First-principles data

We ran rSCAN on Hf3Zr2WN6 [P3m1] and found that its near-Fermi-level density of states (DOS, window half-width ≈ 0.4 eV) is 0.350 states/eV per atom. When Bi7SnCu4Ni2 [Pm] is calculated with mBEEF, the near-Fermi-level density of states (DOS, window half-width ≈ 0.4 eV) is 0.428 states/eV per atom. We ran r2SCAN meta-GGA on Nb5Si3 [I4/mcm] (uniaxial strain ε = -1.5% along [100]) and found that its near-Fermi-level density of states (DOS, window half-width ≈ 0.4 eV) is 0.393 states/eV per atom, its strain-induced change in total energy is 4.009 meV per atom and its uniaxial tensile stress (negative in compression) is -5.402 GPa. When Pd4SrO8 [R-3m] (biaxial ε∥ = +1.5%, (0001) plane) is calculated with DFT (PBEsol) (remark: doubtful: the average over energy may be far from the value at the Fermi level itself, and can even change the other way), the near-Fermi-level density of states (DOS, window half-width ≈ 0.4 eV) is 0.774 states/eV per atom. When FeCo9Pd2 [P3m1] is calculated with HSE03, the near-Fermi-level density of states (DOS, window half-width ≈ 0.4 eV) is 0.377 states/eV per atom, the near-EF spin polarization is -38.32 % and the maximum atom-resolved spin moment is 3.254 μB. When LiZrCoPb [P4/nmm] is calculated with BEEF-vdW, the near-Fermi-level density of states (DOS, window half-width ≈ 0.4 eV) is 0.705 states/eV per atom. We ran DFT (PBEsol) on HgCuAgGeTe4 [P1] and found that its near-Fermi-level density of states (DOS, window half-width ≈ 0.4 eV) is 0.277 states/eV per atom and its total-energy difference E − E(ordered I-4) is 28.25 meV per atom. We ran DFT (PBEsol) on MoCuO4-III (remark: not the ground state; doubtful) and found that its near-Fermi-level density of states (DOS, window half-width ≈ 0.4 eV) is 0.228 states/eV per atom, its near-EF spin polarization is -15.15 % and its maximum atom-resolved spin moment is 0.540 μB. When PtCoSe4 [C2/m] is calculated with SOGGA11, the near-Fermi-level density of states (DOS, window half-width ≈ 0.4 eV) is 0.431 states/eV per atom. We ran HSE06 hybrid DFT on Co6Nb7 [R-3m] and found that its near-Fermi-level density of states (DOS, window half-width ≈ 0.4 eV) is 0.671 states/eV per atom. When In2Pd2Au7 [Immm] is calculated with SCAN+rVV10, the near-Fermi-level density of states (DOS, window half-width ≈ 0.4 eV) is 0.307 states/eV per atom. We ran r2SCAN meta-GGA on PtOsBaO6 [P-31c] (remark: doubtful: the average over energy may be far from the value at the Fermi level itself, and can even change the other way) and found that its near-Fermi-level density of states (DOS, window half-width ≈ 0.4 eV) is 0.295 states/eV per atom. When RuZr5N5 [C2/m] (+3% uniaxial strain along [100], other dimensions held) is calculated with r2SCAN meta-GGA, the near-Fermi-level density of states (DOS, window half-width ≈ 0.4 eV) is 0.531 states/eV per atom and the uniaxial tensile stress (negative in compression) is 9.118 GPa. We ran DFT (PBEsol) on Sc4SbTe3 [Fmmm] and found that its near-Fermi-level density of states (DOS, window half-width ≈ 0.4 eV) is 0.656 states/eV per atom. In the lab, CrPt3 (Pm-3m) shows an ordered moment of 2.88 μB (for Cr, polarized neutron diffraction). We ran PBEsol+SOC on CrPt3 [I4/mmm] (spins parallel) and found that its near-Fermi-level density of states (DOS, window half-width ≈ 0.4 eV) is 1.096 states/eV per atom, its maximum atom-resolved spin moment is 2.192 μB and its maximum magnitude of the site-projected orbital moment is 0.118 μB. When MoZrTi2S8 [P2/m] is calculated with r2SCAN+rVV10, the near-Fermi-level density of states (DOS, window half-width ≈ 0.4 eV) is 0.255 states/eV per atom, the near-EF spin polarization is 56.65 % and the maximum atom-resolved spin moment is 1.425 μB. We ran rev-vdW-DF2 on Zr4S2Se5Te [P3m1] (biaxial ε∥ = -1.5%, (0001) plane) and found that its near-Fermi-level density of states (DOS, window half-width ≈ 0.4 eV) is 0.213 states/eV per atom, its strain-induced change in total energy is 4.250 meV per atom and its avg. in-plane stress (+ = tension) is -1.879 GPa. We ran r2SCAN meta-GGA on Sn4Ti [Cmmm] and found that its near-Fermi-level density of states (DOS, window half-width ≈ 0.4 eV) is 0.508 states/eV per atom. When Sb3Ga3N5As [P3m1] is calculated with r2SCAN+D3(BJ), the near-Fermi-level density of states (DOS, window half-width ≈ 0.4 eV) is 0.211 states/eV per atom. We ran r2SCAN meta-GGA on Co7GeSi6 [P4/mmm] and found that its near-Fermi-level density of states (DOS, window half-width ≈ 0.4 eV) is 0.380 states/eV per atom, its near-EF spin polarization is -40.18 % and its maximum atom-resolved spin moment is 0.887 μB. We ran r2SCAN meta-GGA on Al2Pt4MnMo [P4mm] and found that its near-Fermi-level density of states (DOS, window half-width ≈ 0.4 eV) is 0.567 states/eV per atom and its maximum atom-resolved spin moment is 3.924 μB. We ran MS1 on SnHf5Si2 [I4/mcm] and found that its near-Fermi-level density of states (DOS, window half-width ≈ 0.4 eV) is 0.864 states/eV per atom. When TaMo2WTe8 [Imm2] is calculated with rVV10, the near-Fermi-level density of states (DOS, window half-width ≈ 0.4 eV) is 0.368 states/eV per atom. When CrTi2NbN4 [Cm] (spins up-up-down) is calculated with HSE06 hybrid DFT, the near-Fermi-level density of states (DOS, window half-width ≈ 0.4 eV) is 0.277 states/eV per atom, the near-EF spin polarization is 0.21 % and the maximum atom-resolved spin moment is 2.312 μB. When In3Ba7O2 [Cmmm] is calculated with SCAN+rVV10, the near-Fermi-level density of states (DOS, window half-width ≈ 0.4 eV) is 0.566 states/eV per atom. When Pd8SbP2 [C2/m] (biaxial ε∥ = +0.75%, (100) plane) is calculated with r2SCAN meta-GGA, the near-Fermi-level density of states (DOS, window half-width ≈ 0.4 eV) is 0.375 states/eV per atom, the strain-induced change in total energy is 1.357 meV per atom and the avg. in-plane stress (+ = tension) is 1.812 GPa. When Bi2ZrTi3P2 [P-6m2] (under 5 GPa) is calculated with DFT (PBEsol), the near-Fermi-level density of states (DOS, window half-width ≈ 0.4 eV) is 0.488 states/eV per atom. When TaMnSe5 [P21/m] (+1.5% uniaxial strain along [010], other dimensions held) is calculated with r2SCAN+rVV10 (remark: not the ground state), the near-Fermi-level density of states (DOS, window half-width ≈ 0.4 eV) is 0.278 states/eV per atom, the near-EF spin polarization is 67.35 % and the maximum atom-resolved spin moment is 3.820 μB. When InCuAg2S4 [C2] is calculated with vdW-DF-cx, the near-Fermi-level density of states (DOS, window half-width ≈ 0.4 eV) is 0.633 states/eV per atom. We ran DFT-LDA on AlCr2TiC2 [P63/mmc] and found that its near-Fermi-level density of states (DOS, window half-width ≈ 0.4 eV) is 0.756 states/eV per atom, its maximum atom-resolved spin moment is 0.000 μB and its near-EF spin polarization is 17.02 %. We ran r2SCAN meta-GGA on Al12NbHf3 [Im-3m] (in the unit cell of Ti3NbAl12) and found that its near-Fermi-level density of states (DOS, window half-width ≈ 0.4 eV) is 0.446 states/eV per atom. We ran r2SCAN meta-GGA on Sn9Si2C [P3m1] (uniaxial strain ε = -2.4% along [1-100]) and found that its near-Fermi-level density of states (DOS, window half-width ≈ 0.4 eV) is 0.185 states/eV per atom, its strain-induced change in total energy is 4.202 meV per atom and its uniaxial tensile stress (negative in compression) is -1.744 GPa.